[DFT (LDA)] ditantalum boride (Ta2B) [I4/mcm, no. 140]: average DOS within approximately ±0.4 eV of the Fermi level = 0.457 states/eV per atom
[PET-MAD-S 1.6 (machine-learned potential)] L12 AuPd3: Hill-averaged shear modulus GH = 38.07 GPa, isotropic Young's modulus in the Voigt–Reuss–Hill (VRH) scheme = 105.7 GPa, alloy formation energy referenced to the Fm-3m phases of gold and palladium = -36.11 meV per atom
[DFT-PBE] wurtzite BP [P63mc], (11-20) surface, 14.4 Å film: IP = 5.22 eV
[MACE-MPA-0+D3(BJ) (machine-learned potential)] ferroelectric lithium niobate [R3c, no. 161]: volume per atom = 10.8 Å³ per atom [measured: volume = 10.62 Å³/atom (293 K, diffraction)]
[revPBE+D3(BJ)] Cd8Zn4Se5S3Te4 [P1] (remark: doubtful: it includes the strain energy of another functional's geometry): E_form = -0.49 eV atom⁻¹
[SevenNet-0 (machine-learned potential)] IrRuO4 [Cmmm, no. 65]: B0 = 247 GPa
[DFT-r2SCAN] Al2CS [R3m], (11-20) surface, 8.7 Å film: IP = 4.66 eV
[DFT (LDA)] ordered Zr0.5Ti0.5Se2 [P2/m, no. 10], biaxially strained by -1.5% in the (100) plane: average DOS within approximately ±0.4 eV of the Fermi level = 0.269 states/eV per atom
[DFT (LDA)] AlInPAs [R3m, no. 160], Se-for-As substitution, 1 of 7 replaced: length of lattice vector a = 4.044 Å, lattice parameter c = 19.95 Å, mean distance between the dopant and its 4 nearest neighbours = 2.594 Å, volume change per atom = 0.491 %
[PBE+D3(BJ)] arsenic triselenide (As2Se3) [P2_1/c, no. 14], 2D slab, 3 layers thick: mean distance to the closest neighbouring atom = 2.432 Å, thickness excluding van der Waals radii = 12.91 Å, average layer-to-layer distance = 4.869 Å
[DFT-PBE] ordered CuIn0.5Al1.5 [Fmm2, no. 42], (110) surface plane, t_film = 8.8 Å (remark: doubtful): average DOS within approximately ±0.2 eV of the Fermi level = 0.324 states/eV per atom
[DFT-PBEsol] W2GaCuO8 [P2, no. 3], neutral W vacancy (6-fold site), 24-atom cell, μi = μi(pure element) (remark: doubtful): defect formation energy = 11.76 eV
[DFT (LDA)] ZnMn [Pm-3m, no. 221]: average DOS within approximately ±0.2 eV of the Fermi level = 0.557 states/eV per atom, ⟨vF⟩ = 3.256 10⁵ m/s, spin polarization near EF = -2.36 %, largest local magnetic moment (spin contribution) = 3.046 μB [measured: Mn0.50Zn0.50 (alloy, β1, CsCl type, Pm-3m): ordered moment = 3.4 μB (for Mn, canted, total Mn moment, neutron diffraction)]
[DFT-PBEsol] hcp Co [P63/mmc]: volume per atom = 10.4 Å³ per atom [measured: volume = 11.08 Å³/atom (diffraction)]
[DFT-r2SCAN] NbTaN [P31m, no. 157], neutral N vacancy (site 2 of 2), 27-atom cell, μi = μi(pure element): defect formation energy = 3.81 eV
[PBEsol+D3(BJ)] Hg3AsSe3SI [P6_3mc, no. 186], 2D slab, 2 layers thick (remark: doubtful): IP = 5.27 eV
[PET-OMat-S (machine-learned potential)] ordered Ga0.5Al0.5N [P3m1, no. 156], neutral Al vacancy, 36-atom cell, μi = μi(pure element): defect formation energy = 9.24 eV
[r2SCAN+D3(BJ)] Sn2ZrS6 [C2/m, no. 12], 2D slab, 2 layers thick: IP = 6.94 eV
[PBE+D3(BJ)] Ta2Se [P4/nmm, no. 129], Ti-for-Ta substitution (8-fold site), 1 of 16 replaced: average DOS within approximately ±0.4 eV of the Fermi level = 0.500 states/eV per atom
[DFT-PBEsol] CrSnTe3, 2D slab: E_form = -0.07 eV atom⁻¹
[DFT-PBEsol] PbBrI [P3m1, no. 156], 2D slab, 3 layers thick (remark: doubtful): IP = 5.98 eV
[PBE+D3(BJ)] GaIn3TeSe3 [P3m1, no. 156], Ge-for-Ga substitution (site 2 of 2), 16.7% Ge-doped: length of lattice vector a = 4.052 Å, lattice parameter c = 33.45 Å, mean distance between the dopant and its 4 nearest neighbours = 2.693 Å, volume change per atom = 0.374 %
[SevenNet-0 (machine-learned potential)] PbSnGe2Se2S2 [P1, no. 1]: elastic-constant Debye temperature TD = 143.0 K
[DFT-PBE] In3Al2P2As3 [Cm], Cd substituting for In (next to 1 As and 3 P), 1 in 9: length of lattice vector a = 7.190 Å, b-axis length = 4.157 Å, lattice parameter c = 17.36 Å, mean distance between the dopant and its 4 nearest neighbours = 2.573 Å, volume change per atom = -0.231 %